First-principles data

## Al2CS in I-42d
DFT-r2SCAN results
ρ: 2.67 g/cc
signed distance to the hull of all other phases (positive above): -23 meV per atom
cohesive energy: 5.16 eV atom⁻¹

## SnFe64Si63 in Pm-3m, cubic
DFT-r2SCAN results
ΔH_f: -0.2 eV atom⁻¹

## In6PdSr2 in P-3m1, trigonal
DFT-r2SCAN results
incompressibility: 49 GPa

## RuLaCaNaO6 in Pc, monoclinic, neutral O vacancy (V_O), O-rich
DFT-r2SCAN results
defect formation energy: 0.7 eV

## Na3InS3 in C2/c
DFT-r2SCAN results
average volume per atom: 25 Å³ per atom
expt.: volume = 25.03 Å³/atom (diffraction)

## ZnCu2GeTe3S in Cm, monoclinic
DFT-r2SCAN results
remark: with spin-orbit coupling
signed distance to the hull of all other phases (positive above): 62 meV per atom

## Y4Si3 in I-43d, cubic, Be interstitial defect (Be_i)
DFT-r2SCAN results
binding energy for single-Be insertion: -1.51 eV
ΔV_rel(Be_i): 3.4 Å³
change in total magnetic moment of the cell on adding one Be atom: 0.00 μ_B

## SnAg2BaS4 in I222, orthorhombic
HSE06 with spin-orbit coupling where it matters, averaged at 300 K, over all directions results
avg. m_h* at the HSE06 level: 0.48 m₀

## ZnMgS2 in P-4m2, tetragonal, H interstitial defect (H_i)
the study of a defect (r2SCAN, against HSE06's band edges) results
energy of formation of the defect with the Fermi energy at the gap centre, in the growth limit that favours it: 1.80 eV

## chalcopyrite copper aluminium disulphide
DD-RSH-CAM results
calculated DD-RSH-CAM band gap: 3.90 eV
expt.: band gap = 3.5 eV (chalcopyrite, direct)

## Lu4SiS3 in I4/mmm
DFT-PBEsol results
incompressibility: 97 GPa

## WMnMg2O6 in P-1, triclinic
DFT-HSE06 results
calculated electronic band gap: 3.0 eV

## tusionite (MnSnB2O6)
r2SCAN+U results
incompressibility: 153 GPa

## Al3YN4 in Cm, monoclinic
DFT (LDA) results
ρ: 3.94 g/cc
signed distance to the hull of all other phases (positive above): 266 meV per atom

## Cu7AuIn8S16 in I-4, no spin
r2SCANh results
ΔH_f: -0.7 eV atom⁻¹

## ZnCN2 (zinc carbodiimide) in I-42d, tetragonal
r2SCAN+rVV10 results
shear modulus G: 23 GPa
Young's modulus of elasticity: 64 GPa